Calculated properties

GaAlO3 in R32, -1% biaxial strain in the (0001) plane by GGA-PBE => calculated smallest direct gap 4.370 eV [expt.: GaAlO3 (alloy, R-3c): band gap = 6.45 eV (film, XPS energy-loss onset)]
W2Se3S in Cm by r2SCAN+D3(BJ) => shortest distance from W to its first shell of neighbours 2.403 Å, longest distance from W to its first shell of neighbours 2.534 Å
Pb5SSeTe3 in I4mm by GGA-PBE => volume 32.9 Å³/atom
InBAlN3 in P3m1 by GGA-PBE => hole mass (harmonic mean over directions) 0.558 m_e
Ge2CO2 in I-4m2 by HSE06@PBE => calculated smallest direct gap 2.741 eV
Sr3Ru2SnO9 in Cmmm, biaxially strained by -1.5% in the (001) plane by GGA-PBE => lattice constant a 5.605 Å, lattice constant b 16.79 Å, lattice constant c 4.052 Å, density 6.338 g/cm³, mean distance to the nearest neighbour 2.138 Å, shortest distance from Sn to its first shell of neighbours 2.021 Å
In3P2As in C222_1 by PET-OMat-S (machine-learned potential) => volume 27.5 Å³/atom
HfZr2TiSe8 in P-4m2 by PBEsol+U => electron effective mass 0.50 m_e
bixbyite-type aluminum(III) oxide by mBJ => electron effective mass 0.42 m_e
Ga7P4As3 in R3m, on the lattice of In7P4As3 by GGA-PBE => mean distance to the nearest neighbour 2.589 Å, mean distance from the Ga site to its 4 nearest neighbours 2.623 Å
Ag3SnP7 in P2_1/m by DFT-LDA => calculated smallest direct gap 0.505 eV
InGaSSe in R3m, +3% [11-20] uniaxial strain by r2SCAN+rVV10 => electron effective mass 0.14 m_e
manganese selenophosphate, nanosheet by DFT-LDA => formation energy -0.12 eV/atom
B2 caesium iodide by GW (G₀W₀@LDA) => calculated smallest direct gap 5.673 eV [expt.: band gap = 6.3 eV (B2 (CsCl-type))]
NbNO in I4_1md by r²SCAN => calculated band gap 1.38 eV [expt.: NbNO (P21/c): band gap = 2.1 eV (film)]
HfTi3O8 in Pmmm by revPBE => hole mass (harmonic mean over directions) 2.345 m_e
yttrium orthoscandate in P3m1 by r²SCAN => calculated smallest direct gap 4.516 eV
TaTiS3Te in P3m1, in the unit cell of TaMoS3Te by r²SCAN => calculated band gap 0.00 eV
Sc2InGaO6 in R3 by revTPSS => calculated smallest direct gap 3.502 eV
tantalum(IV) selenide, nanosheet, isotropic in-plane strain of -1% by GGA-PBE => work function 5.52 eV
A15 Nb3Sb, biaxially strained by +1% in the (111) plane by r2SCAN+rVV10 => density of states within about 0.2 eV of the Fermi level 0.520 states/eV per atom
fcc palladium by optB88-vdW => density of states within about 0.2 eV of the Fermi level 2.228 states/eV per atom, mean Fermi velocity 2.701 10⁵ m/s
hafnium titanate in P-4m2 by revPBE => formation energy -3.06 eV/atom [expt.: HfTiO4 (orthorhombic alpha-PbO2 type, disordered, Pbcn): formation enthalpy = -2034 kJ/mol (powder, 298 K, oxide-melt solution calorimetry with tabulated oxide enthalpies)]
Ta3W3C5 in Cm by r²SCAN => volume 11.4 Å³/atom
2H-aluminium nitride, biaxially strained by -1.6% in the (10-10) plane by GGA-PBEsol => static dielectric constant 8.5 [expt.: unstrained AlN (P63mc): static permittivity = 8.8 (298 K)]
C14 Laves phase TiFe2 in P6_3/mmc by GGA-PBEsol => magnetic moment 0.30 μB/atom
germanium(II) sulfide in R3m by DFT-LDA => volume 18.7 Å³/atom [expt.: GeS (Pnma): volume = 20.48 Å³/atom (diffraction)]
CrNbCSi in R3m by GGA-PBEsol => magnetic moment 0.10 μB/atom
WTeMo2O12 in Cm, biaxially strained by -1.5% in the (001) plane by GGA-PBEsol => mean in-plane stress, positive in tension -6.474 GPa
Mg2Cu5 in I4/mmm, biaxially strained by +3% in the (001) plane by GGA-PBE (remark: doubtful) => energy relative to the unstrained cell 6.302 meV/atom
SnGeSeTe in P4/mmm by DFT-LDA => shear modulus (Hill average) 37.97 GPa, Young's modulus (Hill average) 93.47 GPa, elastic constant C11 109.5 GPa, elastic constant C12 59.65 GPa, elastic constant C13 6.59 GPa, elastic constant C33 156.4 GPa
ScCu2GaO4 in P-3m1, biaxially strained by -3% in the (0001) plane by MACE-MPA-0 (machine-learned potential) => energy relative to the unstrained cell 15.00 meV/atom, mean in-plane stress, positive in tension -6.630 GPa